Computed values

When BeCd5Te6 (P3m1) (-1.2% biaxial strain in the (11-20) plane) is calculated with HSE06 hybrid DFT, the computed smallest direct gap is 1.730 eV.
We ran HSE06 hybrid DFT on BaScAuTe3 (Cmcm) (biaxial ε∥ = -2.4%, (001) plane) and found that its computed smallest direct gap is 1.109 eV, its E_strain is 11.00 meV per atom and its mean biaxial stress (tension positive) is -2.539 GPa.
We ran B3PW91 on Sn2ZnO3 (P21/m) and found that its computed smallest direct gap is 1.827 eV.
When Ba6SSe3Te2 (C2/m) ((100) in-plane biaxial strain of -2.4%, no out-of-plane cell relaxation) is calculated with r2SCAN meta-GGA, the computed smallest direct gap is 2.031 eV.
We ran mTASK on InGaAl5Sb7 (R3m) and found that its computed smallest direct gap is 1.044 eV.
We ran HSE06+D3 on C4H8N2O4 (C2/m) (+2.4% [100]/[010] shear strain) and found that its computed smallest direct gap is 4.582 eV, its E_strain is 0.179 meV per atom and its τ_shear is 0.277 GPa.
When MgZn2Se3 (I-4m2) is calculated with LDA (VWN), the computed smallest direct gap is 1.445 eV.
We ran HSE06 hybrid DFT on scheelite-type BaWO4 (I41/a) (-1.2% uniaxial strain along [001]) and found that its computed smallest direct gap is 6.364 eV, its E_strain is 0.569 meV per atom and its tension-positive uniaxial stress is -0.718 GPa.
We ran HSE06+D3 on C2H7N3O2 (P-1) (biaxial ε∥ = +1.2%, (010) plane) and found that its computed smallest direct gap is 5.272 eV, its hole conductivity effective mass (directional harmonic mean) is 3.688 m0, its E_strain is -0.029 meV per atom and its mean biaxial stress (tension positive) is 0.336 GPa.
When AlSiSb (P3m1) is calculated with SCAN, the computed smallest direct gap is 0.328 eV.
We ran HSE12s on wurtzite ZnTe (P63mc) and found that its computed smallest direct gap is 2.321 eV and its hole conductivity effective mass (directional harmonic mean) is 0.310 m0. Experiment gives ZnTe (P63mc) a band gap of 2.3 eV (nanostructure, micro-photoluminescence of single nanowires at room temperature). Experiment gives ZnTe (zincblende, F-43m) a hole mass of 0.6 m_e.
When CdMg7S6Se2 (P3m1) (biaxial ε∥ = +3%, (0001) plane) is calculated with WC, the computed smallest direct gap is 2.192 eV.